DFT results

With r2SCANh, we obtain for PtS2 in P63mc (+0.8% biaxial strain in the (0001) plane) a computed electronic band gap of 1.41 eV. Experimentally, unstrained PtS2 (P-3m1) has a band gap of 0.95 eV (layer-type structure).
With evGW@r2SCAN, we obtain for In4AlAs5 in R3m a computed electronic band gap of 0.84 eV.
With DFT-HSE06, we obtain for rhombohedral RbNCO in R3m a computed electronic band gap of 5.63 eV.
With optB86b-vdW, we obtain for tetragonal ordered NbTiGe₀.₅Si₀.₅ in P4mm a computed electronic band gap of 0.00 eV.
Calculations on rhombohedral ordered Rb₂S₀.₅Se₀.₅ in R-3m (on the lattice of Cs4SSe) with RS-DDH yield a computed electronic band gap of 3.43 eV.
Calculations on AgCuIn2SeSTe2 in P1 with r2SCAN0 yield a computed electronic band gap of 1.84 eV.
Calculations on cubic CaYZn₂ in Fm-3m with DFT-HSE06 yield a computed electronic band gap of 0.00 eV.
Calculations on cubic Ag₈BC₃ in Pm-3m with HISS yield a computed electronic band gap of 0.00 eV.
With GW (G0W0@PBEsol), we obtain for L10 FePt in P4/mmm a computed electronic band gap of 0.00 eV.
Calculations on anticotunnite Li₂O (+1.6% uniaxial strain along [100], other dimensions held) with LC-ωPBE yield a computed electronic band gap of 13.11 eV. In the lab, unstrained Li2O (Fm-3m) shows a band gap of 8.0 eV.
With DFT-HSE06, we obtain for monoclinic Cd₄Hg₂Se₂TeS₃ in C2 a computed electronic band gap of 1.08 eV.
With TM, we obtain for rhombohedral MgPt₂Zn₂Ga₂ in R-3m a computed electronic band gap of 0.00 eV.
With LAK, we obtain for cubic FrCdI₃ in Pm-3m a computed electronic band gap of 0.33 eV.
Calculations on orthorhombic CaMgAgAuCd in C222₁ (on the lattice of CaMgAgAuZn) with DFT-HSE06 yield a computed electronic band gap of 0.00 eV.
Calculations on AlIn3N4 in P-43m with PBEsol0 yield a computed electronic band gap of 2.16 eV.
With GW (G0W0@r2SCAN), we obtain for rhombohedral RbCrF₆ in R-3 (-3.6% biaxial strain in the (0001) plane, other dimensions held) a computed electronic band gap of 3.04 eV.
Calculations on tetragonal PtAg₂ in I4/mmm with SCAN yield a computed electronic band gap of 0.00 eV.
Calculations on monoclinic Lu₂Si₂O₇ in C2/m with HISS+SOC yield a computed electronic band gap of 7.45 eV. In the lab, Lu2Si2O7 (C2/m) shows an optical gap of 7.15 eV (10 K, exciton peak in synchrotron VUV luminescence excitation).
With MS2, we obtain for hexagonal W₃Se₂Te₄ in P-6m2 (-0.8% uniaxial strain along [0001]) a computed electronic band gap of 0.44 eV.
Calculations on tetragonal BaPdZn₃ in I4mm with DFT-HSE06 yield a computed electronic band gap of 0.00 eV.
Calculations on tetragonal RhIr₂Mg₃ in P4/mmm (on the lattice of RhNi2Mg3) with DFT-HSE06 yield a computed electronic band gap of 0.00 eV.
With DFT-r2SCAN, we obtain for orthorhombic AgZn₂AlS₂O₂ in Fmm2 a computed electronic band gap of 0.61 eV.
Calculations on tetragonal MgCu in P4/mmm with r2SCAN+D3(BJ) yield a computed electronic band gap of 0.00 eV.
Calculations on tetragonal ordered Cd₂As₀.₅P₀.₅At in I-4 with DFT-HSE06 yield a computed electronic band gap of 1.21 eV.